Computed values

* Ag2InBSe4 (I-4): DFT-HSE06 computed band gap 1.51 eV
* ScAl₃Si₂O₁₀ (Pnn2): DFT-r2SCAN density ρ 3.124 g/cm³, mean NN distance 1.714 angstrom, cell parameter a 7.893 angstrom, cell length b 8.008 angstrom, lattice parameter c 5.753 angstrom, avg. NN distance at the Sc site (6 neighbors) 2.069 angstrom
* hexagonal diamond silicon (P6₃/mmc): DFT-PBEsol minimum optical phonon frequency ω_min at the Γ point (imaginary modes negative) 93.43 cm-1, lattice thermal conductivity at room temperature, averaged over x, y and z 101.6 W/m·K, lattice thermal conductivity perpendicular to the c axis at room temperature 105.6 W/m·K, κ_L along the c axis at room temperature 93.50 W/m·K, direction-averaged lattice contribution to the thermal conductivity at room temperature with every element isotopically pure 106.3 W/m·K [experiment: Si (diamond cubic, Fd-3m): thermal conductivity 150 W/(m K) (300 K); Si (diamond, Fd-3m): thermal conductivity 1.48 W/(cm K) (300 K); Si (fcc, Fd-3m): thermal conductivity 148 W/(m K) (298 K)]
* IrPt₂Ag (Pmmm): vdW-DF-cx (remark: without LO-TO splitting) highest-frequency Γ mode without LO–TO splitting 200 cm-1
* Ga₂AlP₂Sb (I-4m2): PET-OMAD-S (machine-learned potential) formation energy from the elements -0.31 eV per atom
* Ba₂V₃O₉ (P2₁), under uniaxial strain of +2.25% in the [001] direction: DFT-r2SCAN largest atomic spin magnetic moment 0.770 μB
* AgAl3 (Cmcm): rMS-RPBEl average volume per atom 16.7 Å^3/atom
* RuPt (P4/mmm), +6.75% [100]/[001] shear strain: DFT-r2SCAN mean NN distance 2.669 angstrom, shortest Pt–X distance (X in the first shell) 2.669 angstrom, maximum first-shell Pt–neighbour separation r_max 2.800 angstrom
* TiZr₂Zn₃ (P4/mmm): DFT (LDA) formation energy from the elements -0.28 eV per atom
* AlB₂P₂As (Imm2), under biaxial strain of +1% in the (100) plane: DFT-HSE06 computed band gap 0.86 eV
* Eu₂NiPdZn₂Al₄ (Amm2): DFT-r2SCAN computed band gap 0.00 eV
* CoAuIn3 (P3m1), at 6 GPa: v2-sregTM N(E) within ~0.2 eV of E_F 0.333 states/eV per atom
* Ta₂Mo₂CN (Pm): optPBE-vdW formation energy from the elements -0.47 eV per atom
* Zr₂GaSb₃ (P-4m2): r²SCAN-L N(E) within ~0.2 eV of E_F 0.362 states/eV per atom
* BaCaFe (P2₁/m): PET-OMat-S (machine-learned potential) average volume per atom 36.5 Å^3/atom
* cesium magnesium chloride (CsMgCl₃) (Pm-3m), at the lattice parameters of CsCdCl₃: MN12-SX computed lowest direct band-gap energy E_dir 5.621 eV [experiment: unstrained CsMgCl3 (P63/mmc): band gap 8.5 eV]
* β-diniobium carbide: DFT-HSE06 formation energy from the elements -0.65 eV per atom [experiment: Nb2C (Mo2C type, hexagonal, P63/mmc): formation enthalpy -190 kJ/mol (298 K)]
* TiZn₃ (P6₃/mmc), at the lattice parameters of ZrZn₃: DFT-r2SCAN basal-plane ρ_e-ph at room temperature 51.44 μΩ-cm, phonon-limited resistivity along the c axis at room temperature 58.56 μΩ-cm, λ_e-ph 0.647, average distance an electron travels between collisions at room temperature 3.437 nm
* MnCuF₆ (R-3), at the lattice parameters of MnAgF₆: DFT-PBEsol net magnetization 0.50 μ_B/atom
* TaVPt₆ (Cmmm): TM N(E) within ~0.4 eV of E_F 0.662 states/eV per atom, spin polarization near E_F 21.07 %, largest atomic spin magnetic moment 0.917 μB
* BaSr₃In₄N₄ (I4mm): SG4 formation energy from the elements -0.41 eV per atom
* FeSi-type RuGe, under uniaxial strain of -3% in the [001] direction: r²SCAN0 (remark: doubtful) computed lowest direct band-gap energy E_dir 1.283 eV [experiment: unstrained RuGe (B20 cubic, P213): band gap 0.15 eV (ceramic, electrical resistivity)]
* WMo (P4₂/mmc): DFT-PBEsol basal-plane ρ_e-ph at room temperature 17.77 μΩ-cm, phonon-limited resistivity along the c axis at room temperature 17.78 μΩ-cm, λ_e-ph 0.351, average distance an electron travels between collisions at room temperature 7.602 nm
* tetragonal hafnium oxide, under biaxial strain of -2.4% in the (001) plane: DFT-PBEsol average volume per atom 10.4 Å^3/atom [experiment: unstrained HfO2 (P21/c): volume 11.53 Å³/atom (diffraction)]
* KYS2 (R-3m), -1% biaxial strain in the (11-20) plane: DFT-PBEsol static dielectric constant 11.7
* Ag2InGaSe4 (I-4): DFT-PBEsol average volume per atom 25.8 Å^3/atom
* PbTi2O5 (Pmmn), at 4.5 GPa: DFT-r2SCAN maximum first-shell Ti–neighbour separation r_max 2.012 angstrom, change in cell volume -14.36 %
* NaLiSe (P42/mmc): DFT-HSE06 formation energy from the elements -1.22 eV per atom
* manganese selenide (MnSe) (Cmc2₁): GAM largest atomic spin magnetic moment 4.415 μB
* rock-salt tantalum carbide (Fm-3m): r²SCAN+rVV10 N(E) within ~0.4 eV of E_F 0.301 states/eV per atom
* SrAl₂P₂ (R-3m), at the lattice parameters of SrIn₂P₂: DFT-r2SCAN (remark: without LO-TO splitting) highest-frequency Γ mode without LO–TO splitting 389 cm-1
* Sn₂Ge₃ (C2/m): DFT-PBEsol (remark: without LO-TO splitting) highest-frequency Γ mode without LO–TO splitting 261 cm-1